DFT results

DFT-PBEsol predicts that CdZnW₂O₈ in P2, #3 (+1% uniaxial strain along [010]) has a volume of 11.8 Å³ per atom. DFT-PBE predicts that MgCo3O4 in Pmm2 (at 10 GPa) (remark: doubtful) has a volume of 10.4 Å³ per atom. MACE-MPA-0 (machine-learned potential) predicts that paraelectric LiNbO3 in R-3c has a volume of 11.2 Å³ per atom. In experiments on it, the volume is 10.29 Å³/atom (diffraction). DFT-PBEsol predicts that Hf₂ZrTiO₈ in Pm, #6 (+3% biaxial strain in the (001) plane) has a volume of 11.3 Å³ per atom. PET-OMat-S (machine-learned potential) predicts that Ti4MoC5 in R-3m has a volume of 10.2 Å³ per atom. DFT-PBE gives TiW in Pm3̄m, #221 (-1% biaxial strain in the (001) plane) a volume of 15.9 Å³ per atom. DFT-PBE predicts that ordered Ga₀.₅Al₀.₅N in P3m1, #156 (P3m1 order with 25% unlike pairs) has a volume of 11.2 Å³ per atom. DFT-PBEsol predicts that TiZr₂Ta₅Si₄ in Cmm2, #35 has a volume of 16.4 Å³ per atom. DFT (LDA) gives ordered Sr₀.₅Ca₀.₅F₂ in R3̄m, #166 a volume of 14.0 Å³ per atom. PET-MAD-S 1.6 (machine-learned potential) gives Cu₃TaAs₂I₂ in Cmm2, #35 (-0.75% biaxial strain in the (010) plane) a volume of 25.1 Å³ per atom. PET-OMat-S (machine-learned potential) gives erbium phosphide in Fm3̄m, #225 (remark: not the ground state) a volume of 22.1 Å³ per atom. MACE-MPA-0 (machine-learned potential) predicts that Sr₂ZrTiO₆ in Pmm2, #25 has a volume of 13.8 Å³ per atom. PET-OMat-S (machine-learned potential) predicts that B2 MgLa has a volume of 31.3 Å³ per atom. Experimentally, it has a volume of 31.29 Å³/atom (diffraction). DFT-PBEsol predicts that Hf₂TiMoC₄ in C2/m, #12 (-1% uniaxial strain along [010]) has a volume of 11.0 Å³ per atom. PET-MAD-S 1.6 (machine-learned potential) gives Y₄GaSb in R3̄m, #166 a volume of 30.1 Å³ per atom. DFT-PBE predicts that CSi₁₁ in Cm, #8 has a volume of 18.5 Å³ per atom. PET-OMat-S (machine-learned potential) predicts that 211 MAX phase Nb₂AlC (+1% biaxial strain in the (11-20) plane) has a volume of 15.0 Å³ per atom. DFT-r2SCAN predicts that CdZnSSe in P3m1, #156 has a volume of 23.9 Å³ per atom. rev-vdW-DF2 predicts that In₃B₃N₅As in P3m1, #156 has a volume of 11.6 Å³ per atom. SevenNet-0 (machine-learned potential) predicts that SrHfTa2O8 in Cm (+0.75% biaxial strain in the (001) plane) has a volume of 14.5 Å³ per atom. revPBE gives FePI in Pmn2₁, #31 (+1% uniaxial strain along [010]) a volume of 19.3 Å³ per atom. PET-MAD-S 1.6 (machine-learned potential) gives HgZnSSe in P3m1, #156 (+1% biaxial strain in the (11-20) plane) a volume of 24.5 Å³ per atom. PET-OMAD-S (machine-learned potential) predicts that ordered InP₀.₅As₀.₅ in P4̄m2, #115 (+1% biaxial strain in the (110) plane) has a volume of 27.0 Å³ per atom. DFT-PBEsol gives YScAl₂O₆ in P3̄m1, #164 a volume of 11.0 Å³ per atom. PET-MAD-S 1.6 (machine-learned potential) gives Au₃CuIn₄ in P2/m, #10 (remark: doubtful: it relaxed to a cell whose proportions differ from the given one's by over 8%) a volume of 21.2 Å³ per atom. MACE-MPA-0 (machine-learned potential) predicts that Co2Te3O8 in C2/c has a volume of 15.3 Å³ per atom. DFT-PBE gives Zn₂CdSe₃ in Cmc2₁, #36 a volume of 25.5 Å³ per atom. PET-OMat-S (machine-learned potential) predicts that triiron silicide in Pm3̄n, #223 has a volume of 11.4 Å³ per atom. Experiment gives Fe3Si (Fm-3m) a volume of 11.24 Å³/atom (diffraction). EAM (force field) predicts that beta-titanium (at 6 GPa) has a volume of 16.2 Å³ per atom. Experiment gives Ti (Im-3m) at ambient pressure a volume of 17.68 Å³/atom (298 K, diffraction). DFT-PBE predicts that VCrSe₂ in C2/m, #12 (+2.4% uniaxial strain along [010]) has a volume of 18.3 Å³ per atom. DFT-PBE predicts that K₂MgMn₄Sn₃ in I4/mmm, #139 has a volume of 24.8 Å³ per atom. LAK gives Pb2WO5 in C2/m a volume of 18.1 Å³ per atom.